With hybrid DFT (HSE06), we obtain for MnPdLaGe2 in I-4m2, tetragonal (under an applied pressure of 10 GPa) (remark: doubtful; without LO-TO splitting) an ω_max(Γ) of 270 cm-1.

With DFT (PBEsol), we obtain for ordered LiBa0.5Sr0.5P in P-3m1, trigonal (remark: without LO-TO splitting) an ω_max(Γ) of 388 cm-1.

Calculations on Hg4CdSeTe4 in R3m (+2.4% shear strain between [11-20] and [0001]) with DFT (PBEsol) (remark: without LO-TO splitting) yield an ω_max(Γ) of 160 cm-1.

Calculations on Sn3Pb3Se2Te4 in C2/m, monoclinic (-1.5% (010) biaxial strain) with SevenNet-0 (machine-learned potential) (remark: without LO-TO splitting) yield an ω_max(Γ) of 124 cm-1.

With hybrid DFT (HSE06), we obtain for Cd3ZnSe3Te in Cm (+0.75% uniaxial strain along [100]) (remark: without LO-TO splitting) an ω_max(Γ) of 189 cm-1.

Calculations on CaAs2O6 in C2/m, monoclinic with DFT (PBEsol) (remark: without LO-TO splitting) yield an ω_max(Γ) of 950 cm-1.

With MACE-MPA-0 (machine-learned potential), we obtain for Ni5Pb in R32 (on the lattice of Pd5Pb) (remark: without LO-TO splitting) an ω_max(Γ) of 142 cm-1.

With hybrid DFT (HSE06), we obtain for PdCu3 in I4/mmm (remark: without LO-TO splitting) an ω_max(Γ) of 230 cm-1.

With PET-MAD-S 1.6+D3(BJ) (machine-learned potential), we obtain for PdO2 in P-3m1, trigonal (remark: without LO-TO splitting) an ω_max(Γ) of 558 cm-1.

With PET-MAD-S 1.6+D3(BJ) (machine-learned potential), we obtain for Cu2SiO3 in Cmc21 (remark: without LO-TO splitting) an ω_max(Γ) of 1178 cm-1.

With DFT (PBEsol), we obtain for ReO3-type ScF3 (remark: without LO-TO splitting) an ω_max(Γ) of 451 cm-1. In the lab, ScF3 (Pm-3m) shows a highest zone-centre phonon of 520 cm⁻¹ (powder, infrared absorption band).

Calculations on In4Au2Cu in R-3m, rhombohedral with PET-OMat-S (machine-learned potential) (remark: without LO-TO splitting) yield an ω_max(Γ) of 197 cm-1.